Simulation summary

According to HSE06 hybrid DFT, BaCa2MgSnSiO8 in P3 (remark: doubtful: it includes the strain energy of another functional's geometry) has an E_form of -2.70 eV/atom.
At the HSE06 hybrid DFT level, Sc2PtPdGa2 in P-6m2 (remark: doubtful: it includes the strain energy of another functional's geometry) shows an E_form of -1.11 eV/atom.
At the DFT-LDA level, InGa4AlP6 in Pmm2 (remark: doubtful: it includes the strain energy of another functional's geometry) shows an E_form of -0.39 eV/atom.
According to DFT (PBEsol), In6As5Sb in P3m1 has an E_form of -0.16 eV/atom.
At the r2SCAN meta-GGA level, V2GaS4 in I4_1/amd shows an E_form of -1.15 eV/atom.
In experiments on MgMoO4 (C2/m), the formation enthalpy is -1400 kJ/mol, or -2.419 eV/atom (298 K, Kubaschewski's thermochemical tables). At the AM05 level, wolframite-type MgMoO4 in P2/c (remark: doubtful: it includes the strain energy of another functional's geometry) shows an E_form of -2.31 eV/atom.
At the WC level, SrZnOTe in P6_3mc (remark: doubtful: it includes the strain energy of another functional's geometry) shows an E_form of -1.65 eV/atom.
According to r2SCAN meta-GGA, Sc5As4Se in I4/m has an E_form of -1.70 eV/atom.